Simulation summary

Calculations on LiBeP (P4/nmm) (+1.5% uniaxial strain along [001]) with PET-OMAD-S (machine-learned potential) yield a lattice thermal conductivity at 300 K, averaged over x, y and z of 9.303 W m⁻¹ K⁻¹, a 300 K lattice thermal conductivity (LTC) transverse to the c axis of 11.66 W m⁻¹ K⁻¹, a lattice thermal conductivity κL along c at 300 K of 4.587 W m⁻¹ K⁻¹ and a mean κ_lat of the monoisotopic crystal at T = 300 K of 9.418 W m⁻¹ K⁻¹.
With r²SCAN+D3(BJ), we obtain for BiBrCa₂ (R3̄m, no. 166) a calculated direct band gap of 1.087 eV.
Calculations on Te₂V (P3̄m1, no. 164) with LDA yield an electronic DOS in a window of about ±0.2 eV centered on the Fermi energy of 0.845 states/eV per atom, an average Fermi velocity of 3.035 10⁵ m/s, a largest local magnetic moment (spin contribution) of 0.000 μB and an electron spin polarization in an energy window around EF of 34.51 %.
With TASK, we obtain for AuKO₂ (C2/m, no. 12) a hole effective mass mh* harmonically averaged over directions of 1.730 m₀ and a median photon energy of the optical transitions of 7.412 eV.
With r2SCAN, we obtain for RbAg2AuS2 (C2/m) (-0.8% biaxial strain in the (010) plane) a longest Rb–neighbour distance in the first coordination sphere of 4.139 Å.
Calculations on CaGa₂S₃Se (P1, no. 1) with r2SCAN yield a me* of 0.34 m₀.
Calculations on LiLa2AuO2Te2 (P-4m2) with PBEsol (remark: doubtful: two programs disagree under PBEsol) yield a me* of 0.26 m₀.
With LDA, we obtain for Ge₂WZr (P6̄m2, no. 187) a cell volume per atom of 17 Å^3/atom.
With r2SCAN, we obtain for Sr5MgO6 (C2/m) a frequency of the lowest Γ-point optical mode (negative values denote imaginary frequencies) of -89.59 1/cm, a mean clamped-ion dielectric constant of 3.532 and a long-wavelength refractive index n∞ averaged over polarisation directions of 1.879.
With rMS-RPBEl, we obtain for HfMg₂Y₃ (P4/mmm, no. 123) a cell volume per atom of 28 Å^3/atom.
Calculations on Zr3MnO (Pm-3m) with PBEsol yield a ΔEf of -1.0 eV per atom.
Calculations on As₂BrCClSr₂ (Cm, no. 8) with optB88-vdW yield a calculated direct band gap of 1.393 eV.
Calculations on AgAu₂In (P4/mmm, no. 123) with PBEsol yield a c13 of 127.1 GPa, a c33 of 142.4 GPa, a c44 of 48.08 GPa, a Poisson's ratio νH in the Hill approximation of 0.427, a longitudinal wave speed cL in a polycrystal of 3.253 km s⁻¹ and a polycrystalline transverse sound velocity of 1.161 km s⁻¹.
Calculations on MoRu₂Ti₃ (P4/mmm, no. 123) with HSE06 yield a calculated band gap Eg of 0.0 eV.
Calculations on PTaZr (P6̄2m, no. 189) with AM05 yield a ΔEf of -1.0 eV per atom.
With HSE06, we obtain for Co2B (I4/mcm) (-0.8% biaxial strain in the (001) plane) an electronic DOS in a window of about ±0.2 eV centered on the Fermi energy of 0.183 states/eV per atom, an electron spin polarization in an energy window around EF of -25.45 %, a largest local magnetic moment (spin contribution) of 1.641 μB, a strain-induced change in total energy of 1.463 meV per atom and an average in-plane stress (tensile positive) of -3.996 GPa. Measurements on unstrained Co2B (I4/mcm) find an ordered moment of 0.764 μB (for Co, saturation magnetization).